First-principles data

When beta-lead dioxide (space group P4₂/mnm) (+1% biaxial strain parallel to (110)) is calculated with DFT-r2SCAN, the unit-cell edge length a is 5.009 Å, the length of lattice vector c is 3.447 Å, the volumetric mass density is 9.189 g/cm3, the average nearest-neighbor distance is 2.179 Å, the shortest O–neighbor distance in the first coordination shell is 2.166 Å and the longest O bond length in the first coordination shell is 2.204 Å. Measurements on unstrained PbO2 (plattnerite, P42/mnm) find a density of 9.375 g/cm³ (given as specific gravity). Measurements on unstrained PbO2 (rutile, P42/mnm) find a = 4.95, c = 3.38 Å.
When VFeIrNi (space group Pmmm) (-0.5% biaxial strain parallel to (001)) is calculated with DFT-PBEsol (remark: doubtful), the unit-cell edge length a is 3.574 Å, the b is 3.628 Å, the length of lattice vector c is 3.666 Å, the volumetric mass density is 12.49 g/cm3, the average nearest-neighbor distance is 2.546 Å and the shortest V–neighbor distance in the first coordination shell is 2.546 Å.
When W3TaB4 (space group Amm2) (+2% biaxial strain in the (100) plane) is calculated with DFT-r2SCAN, the unit-cell edge length a is 6.122 Å, the b is 3.259 Å, the length of lattice vector c is 8.697 Å, the volumetric mass density is 14.85 g/cm3, the average nearest-neighbor distance is 2.096 Å and the shortest W–neighbor distance in the first coordination shell is 2.336 Å.
When Mn₅Co₆Ge (space group Immm) (+2% [001] uniaxial strain) is calculated with DFT-PBEsol, the unit-cell edge length a is 3.975 Å, the b is 5.585 Å, the length of lattice vector c is 12.19 Å, the volumetric mass density is 8.599 g/cm3, the average nearest-neighbor distance is 2.427 Å and the shortest Co–neighbor distance in the first coordination shell is 2.422 Å.
When Mg4CuPdGe2 (space group P-6m2) (+2% uniaxial strain along [1-100]) is calculated with DFT-r2SCAN, the unit-cell edge length a is 4.386 Å, the length of lattice vector c is 8.658 Å, the volumetric mass density is 4.824 g/cm3, the average nearest-neighbor distance is 2.682 Å, the shortest Pd–neighbor distance in the first coordination shell is 2.506 Å and the longest Pd bond length in the first coordination shell is 2.527 Å.
We ran r2SCAN+rVV10 on Sn₃Br₂I₄ (space group P-3m1) (at 2 GPa) and found that its unit-cell edge length a is 4.313 Å, its length of lattice vector c is 19.69 Å, its volumetric mass density is 5.357 g/cm3, its average nearest-neighbor distance is 3.060 Å, its shortest Br–neighbor distance in the first coordination shell is 2.961 Å and its longest Br bond length in the first coordination shell is 2.961 Å.
When LuCoGaO₄ (space group Cm) (at 3 GPa) is calculated with DFT-r2SCAN, the unit-cell edge length a is 5.842 Å, the b is 3.369 Å, the length of lattice vector c is 8.564 Å, the volumetric mass density is 7.442 g/cm3, the average nearest-neighbor distance is 1.970 Å and the shortest Co–neighbor distance in the first coordination shell is 1.969 Å.
When Ca₃LaNP₂ (space group Immm) is calculated with DFT-r2SCAN, the unit-cell edge length a is 4.667 Å, the b is 4.796 Å, the length of lattice vector c is 15.01 Å, the volumetric mass density is 3.313 g/cm3 and the average nearest-neighbor distance is 2.567 Å.
We ran DFT-r2SCAN on MgHf₂Ni₄Al (space group P-3m1) and found that its unit-cell edge length a is 4.108 Å, its length of lattice vector c is 7.950 Å, its volumetric mass density is 9.189 g/cm3, its average nearest-neighbor distance is 2.516 Å, its shortest Ni–neighbor distance in the first coordination shell is 2.469 Å and its longest Ni bond length in the first coordination shell is 2.789 Å.
We ran r2SCAN+D3(BJ) on NbMoWSSe₅ (space group Cm) (+3.6% biaxial strain parallel to (001)) and found that its unit-cell edge length a is 18.00 Å, its b is 3.462 Å, its length of lattice vector c is 6.539 Å, its volumetric mass density is 6.831 g/cm3, its average nearest-neighbor distance is 2.518 Å and its shortest Se–neighbor distance in the first coordination shell is 2.553 Å.
We ran DFT-r2SCAN on In5N2PAs2 (space group Imm2) and found that its unit-cell edge length a is 3.953 Å, its b is 20.17 Å, its length of lattice vector c is 5.511 Å, its volumetric mass density is 5.916 g/cm3 and its average nearest-neighbor distance is 2.337 Å.
When C₅H₅BO₄ (space group P2₁/c) (+2.4% biaxial strain parallel to (001)) is calculated with r2SCAN+D3(BJ), the unit-cell edge length a is 3.699 Å, the b is 14.53 Å, the length of lattice vector c is 11.05 Å, the volumetric mass density is 1.575 g/cm3, the average nearest-neighbor distance is 1.142 Å and the shortest B–neighbor distance in the first coordination shell is 1.356 Å. When C5H5BO4 (P21/c) is measured, a = 3.66, b = 14.252, c = 11.447 Å (100 K, on the paper's own axes).
When Ni₂CuSe₆ (space group C2/m) (-1% [010] uniaxial strain) is calculated with DFT-PBEsol, the unit-cell edge length a is 11.08 Å, the b is 3.531 Å, the length of lattice vector c is 8.001 Å, the volumetric mass density is 6.963 g/cm3, the average nearest-neighbor distance is 2.380 Å and the shortest Cu–neighbor distance in the first coordination shell is 2.435 Å.
We ran DFT-r2SCAN on RuNi3Ge2Si2 (space group Amm2) (+1% uniaxial strain along [010]) and found that its unit-cell edge length a is 3.056 Å, its b is 6.798 Å, its length of lattice vector c is 9.700 Å, its volumetric mass density is 7.886 g/cm3, its average nearest-neighbor distance is 2.367 Å and its shortest Ge–neighbor distance in the first coordination shell is 2.374 Å.
When SnAu₂H₈ (space group P-1) (-1.6% [100] uniaxial strain) is calculated with r2SCAN+D3(BJ), the unit-cell edge length a is 4.516 Å, the b is 4.956 Å, the length of lattice vector c is 6.129 Å, the volumetric mass density is 7.127 g/cm3, the average nearest-neighbor distance is 1.733 Å and the shortest Au–neighbor distance in the first coordination shell is 1.700 Å.
When Ti₃W₃Al₂C₄ (space group P3m1) (+1.6% [0001] uniaxial strain) is calculated with DFT-r2SCAN, the unit-cell edge length a is 2.995 Å, the length of lattice vector c is 19.01 Å, the volumetric mass density is 8.964 g/cm3, the average nearest-neighbor distance is 2.235 Å, the shortest W–neighbor distance in the first coordination shell is 2.110 Å and the longest W bond length in the first coordination shell is 2.130 Å.
We ran HSE06+D3 on C₄H₂N₄S₄ (space group C2/c) (at 4.5 GPa) and found that its unit-cell edge length a is 8.980 Å, its b is 4.538 Å, its length of lattice vector c is 16.83 Å, its volumetric mass density is 2.307 g/cm3, its average nearest-neighbor distance is 1.356 Å and its shortest H–neighbor distance in the first coordination shell is 1.081 Å. When C4H2N4S4 (C2/c) is measured, a = 9.706, b = 4.898, c = 18.008 Å (single crystal, 291 K, single-crystal X-ray diffraction, on the paper's own axes).
We ran DFT-r2SCAN on InGa₂Al₃N₆ (space group Amm2) and found that its unit-cell edge length a is 4.508 Å, its b is 3.362 Å, its length of lattice vector c is 17.64 Å, its volumetric mass density is 5.207 g/cm3 and its average nearest-neighbor distance is 1.924 Å.
We ran DFT-HSE06 on ordered Hf₀.₂₅Ti₀.₇₅O₂ (space group Immm) (+0.8% [100] uniaxial strain) and found that its unit-cell edge length a is 6.086 Å, its b is 6.521 Å, its length of lattice vector c is 6.584 Å, its volumetric mass density is 5.720 g/cm3, its average nearest-neighbor distance is 1.959 Å and its shortest O–neighbor distance in the first coordination shell is 1.934 Å.
We ran DFT-r2SCAN on ZrCoGe (space group Pnma) (-2% [010] uniaxial strain) and found that its unit-cell edge length a is 6.570 Å, its b is 3.845 Å, its length of lattice vector c is 7.237 Å, its volumetric mass density is 8.094 g/cm3, its average nearest-neighbor distance is 2.487 Å and its shortest Zr–neighbor distance in the first coordination shell is 2.719 Å.
We ran DFT-r2SCAN on TiTa3C2 (space group C2/m) and found that its unit-cell edge length a is 9.861 Å, its b is 6.194 Å, its length of lattice vector c is 7.282 Å, its volumetric mass density is 12.46 g/cm3, its average nearest-neighbor distance is 2.177 Å and its β (conventional cell) is 132.5 deg.
We ran DFT-r2SCAN on Sr₄Ti₄O₁₁ (space group Amm2) and found that its unit-cell edge length a is 7.856 Å, its b is 7.851 Å, its length of lattice vector c is 7.846 Å, its volumetric mass density is 4.926 g/cm3 and its average nearest-neighbor distance is 2.092 Å.
When ScBi2Se4 (space group R-3m) is calculated with r2SCAN+rVV10, the unit-cell edge length a is 3.894 Å, the length of lattice vector c is 42.24 Å, the volumetric mass density is 6.994 g/cm3 and the average nearest-neighbor distance is 2.782 Å.
We ran DFT-r2SCAN on Ba3Ga2O6 (space group I4/mmm) (at 20 GPa) and found that its unit-cell edge length a is 3.804 Å, its length of lattice vector c is 20.60 Å, its volumetric mass density is 7.213 g/cm3, its average nearest-neighbor distance is 2.074 Å, its shortest Ba–neighbor distance in the first coordination shell is 2.524 Å and its longest Ba bond length in the first coordination shell is 2.761 Å.
We ran DFT-r2SCAN on Ti₂GaC MAX phase (-3% biaxial strain parallel to (11-20)) and found that its unit-cell edge length a is 3.014 Å, its length of lattice vector c is 12.96 Å, its volumetric mass density is 5.653 g/cm3, its average nearest-neighbor distance is 2.236 Å, its shortest C–neighbor distance in the first coordination shell is 2.067 Å and its longest C bond length in the first coordination shell is 2.109 Å. When unstrained Ti2GaC (MAX phase, P63/mmc) is measured, a = 3.07, c = 13.52 Å.
We ran DFT-r2SCAN on AuIn₂ (space group Pnma) (-1% biaxial strain parallel to (010)) and found that its unit-cell edge length a is 7.444 Å, its b is 4.228 Å, its length of lattice vector c is 8.530 Å, its volumetric mass density is 10.55 g/cm3, its average nearest-neighbor distance is 2.807 Å and its shortest In–neighbor distance in the first coordination shell is 2.743 Å. When unstrained AuIn2 (Fm-3m) is measured, the density is 10.3 g/cm³.
We ran DFT-r2SCAN on luzonite Cu₃AsS₄ and found that its unit-cell edge length a is 5.258 Å, its length of lattice vector c is 10.47 Å, its volumetric mass density is 4.517 g/cm3, its average nearest-neighbor distance is 2.265 Å, its shortest S–neighbor distance in the first coordination shell is 2.256 Å and its longest S bond length in the first coordination shell is 2.299 Å. As measured, it has a = 5.289, c = 10.44 Å (luzonite) and a density of 4.478 g/cm³ (luzonite, 299 K, X-ray diffraction).
When Mn₃Al₂Si (space group Cmmm) is calculated with DFT-r2SCAN, the unit-cell edge length a is 3.760 Å, the b is 11.26 Å, the length of lattice vector c is 3.604 Å, the volumetric mass density is 5.373 g/cm3 and the average nearest-neighbor distance is 2.584 Å.
When SrPb₅Te₆ (space group C2/m) is calculated with DFT-HSE06, the unit-cell edge length a is 8.026 Å, the b is 13.90 Å, the length of lattice vector c is 8.025 Å, the volumetric mass density is 7.431 g/cm3, the average nearest-neighbor distance is 3.253 Å and the β (conventional cell) is 109.5 deg.
When Ni₃AlZn₂Ga (space group C2/m) (-0.8% biaxial strain parallel to (010)) is calculated with DFT-r2SCAN, the unit-cell edge length a is 5.605 Å, the b is 8.039 Å, the length of lattice vector c is 4.873 Å, the volumetric mass density is 7.439 g/cm3, the average nearest-neighbor distance is 2.438 Å and the shortest Zn–neighbor distance in the first coordination shell is 2.437 Å.
When C5H9NO6S (space group P-1) is calculated with HSE06+D3, the unit-cell edge length a is 5.650 Å, the b is 8.931 Å, the length of lattice vector c is 9.620 Å, the volumetric mass density is 1.643 g/cm3, the average nearest-neighbor distance is 1.135 Å and the shortest H–neighbor distance in the first coordination shell is 1.016 Å. In experiments on it, a = 5.655, b = 8.87, c = 9.734 Å (100 K, X-ray diffraction, on the paper's own axes).
When hafnium diarsenide (space group Pnma) is calculated with DFT-r2SCAN, the unit-cell edge length a is 6.796 Å, the b is 3.689 Å, the length of lattice vector c is 8.961 Å, the volumetric mass density is 9.707 g/cm3 and the average nearest-neighbor distance is 2.702 Å. Experimentally, it has a = 6.768, b = 3.672, c = 8.934 Å (powder X-ray diffraction, on the paper's own axes).